* ordered Mg0.5Zn0.5O [P3m1]: DFT-PBE frequency of the lowest Γ-point optical mode (negative values denote imaginary frequencies) 128.5 1/cm, mean high-frequency relative permittivity 3.765, n_avg (long-wavelength limit, mean over directions) 1.940
* ordered In0.5Ga0.5N [Cm]: DFT (LDA) calculated band-gap energy 0.54 eV; vs experiment: In0.5Ga0.5N (alloy, wurtzite, P63mc): band gap = 1.75 eV (film, 295 K, optical absorption)
* Ag2Ga2SSe3 [P3m1]: r²SCAN+D4 formation energy -0.12 eV/atom
* SnZnSe2 [I4/mcm]: PET-OMAD-S (machine-learned potential) (remark: doubtful) G_Hill 8.43 GPa, Young's modulus E in the Hill approximation 24.23 GPa, elastic stiffness c11 79.70 GPa, elastic stiffness c12 78.23 GPa, elastic stiffness c13 36.59 GPa, elastic stiffness c33 114.6 GPa
* YFeO3 (yttrium orthoferrite) [P6_3/mmc], spin-polarized, FM: DFT (LDA) net spin moment 0.85 μB/atom
* HfTi2V2N5 [R-3m]: revTPSS DOS near E_F (about ±0.2 eV) 0.495 states/eV per atom
* DyCo8NiSi2 [I4_1/amd]: DFT-PBE formation energy -0.34 eV/atom
* Au2AgGe [P-6m2]: DFT-PBEsol formation energy 0.12 eV/atom
* KLaSn2Se6 [P4/mmm]: DFT (r2SCAN) formation energy -0.90 eV/atom
* HfSiO4 (hafnium orthosilicate) [I4_1/amd]: DFT-PBEsol atomic volume 10.8 A^3/atom; vs experiment: volume = 10.73 Å³/atom (diffraction)
* ordered RbBr0.5I0.5 [P4/mmm]: DFT-PBE elastic stiffness c33 28.85 GPa, elastic stiffness c44 2.94 GPa
* ordered Mg0.125Zn0.875O [C2/m], -1% isotropic strain within the (001) plane: DFT-PBEsol atomic volume 9.6 A^3/atom
* RbPb2PBr2 [P-6m2]: RPBE frequency of the lowest Γ-point optical mode (negative values denote imaginary frequencies) 29.09 1/cm
* B2 YZn [Pm-3m]: PW91 atomic volume 22.7 A^3/atom; vs experiment: volume = 22.56 Å³/atom (diffraction)
* GeSSe, two-dimensional crystal: WC (remark: doubtful) work function Φ 5.89 eV
* Ti3Al3C5 [P63/mmc], +1% biaxial strain in the (0001) plane: PET-OMat-S (machine-learned potential) atomic volume 10.9 A^3/atom
* bcc indium: optB86b-vdW DOS near E_F (about ±0.2 eV) 0.489 states/eV per atom, elastic stiffness c11 37.54 GPa, elastic stiffness c12 38.61 GPa, elastic stiffness c44 10.44 GPa
* Cd2Zn3O5 [R3m]: DFT-PBEsol atomic volume 13.5 A^3/atom
* Si2N2O [Cmc21], -1% uniaxial strain along [001]: PET-OMAD-S+D3(BJ) (machine-learned potential) atomic volume 11.7 A^3/atom; vs experiment: unstrained Si2N2O (Cmc21): volume = 11.70 Å³/atom (diffraction)
* InCuSn2 [Pmma], in the AuCuSn2 lattice: DFT-PBE calculated band-gap energy 0.00 eV
* TaW3Si8 [Pmmm]: WC DOS near E_F (about ±0.4 eV) 0.215 states/eV per atom
* AlPt2 [I4/mmm]: MACE-MPA-0 (machine-learned potential) atomic volume 14.9 A^3/atom
* ordered Zr0.8Hf0.2N [R-3m]: DFT (r2SCAN) formation energy -1.99 eV/atom
* CuFeNbO4 [P4322]: PBE+U formation energy -2.04 eV/atom
* rhombohedral BFO, +2.25% isotropic strain within the (0001) plane: TPSS direction-averaged hole mass m_h (harmonic mean) 3.651 m_0, maximum site-projected spin moment 3.768 Bohr magnetons; vs experiment: unstrained BiFeO3 (rhombohedrally distorted perovskite, R3c): ordered moment = 4.11 μB (single crystal, for Fe)
* Li4Cr3Mn3O12 [F222]: PBE+U maximum site-projected spin moment 3.610 Bohr magnetons
* Mg4Zn3O7 [Cm]: MACE-MPA-0 (machine-learned potential) atomic volume 9.9 A^3/atom
* BaAl2SnO6 [R32], at p = 7.5 GPa: DFT-PBEsol (remark: doubtful) direction-averaged hole mass m_h (harmonic mean) 0.931 m_0
* ordered Mg0.625Zn0.375S [R3m]: DFT (r2SCAN) (remark: doubtful: it includes the strain energy of another functional's geometry) formation energy -1.31 eV/atom
* SnBiGaTe4 [R3m]: rev-vdW-DF2 theoretical density 6.923 g/cm^3, average nearest-neighbor distance 3.014 Å, a-axis length 4.312 Å, unit cell dimension c 40.57 Å, average of the 6 shortest interatomic distances from the Ga site 2.967 Å
* Au2GaAlO4 [P-3m1]: DFT-PBE theoretical density 9.598 g/cm^3, average nearest-neighbor distance 2.018 Å, a-axis length 2.990 Å, unit cell dimension c 12.39 Å, average of the 2 shortest interatomic distances from the Au site 2.119 Å
* Th3Pb2 [P4/mbm]: DFT-PBEsol elastic stiffness c33 108.8 GPa, elastic stiffness c44 49.67 GPa, Poisson's ratio (Voigt–Reuss–Hill average) 0.293, longitudinal wave velocity of the polycrystalline aggregate 3.297 km/s, speed of sound (shear waves, polycrystal) 1.784 km/s, Debye temperature derived from elastic moduli 189.8 K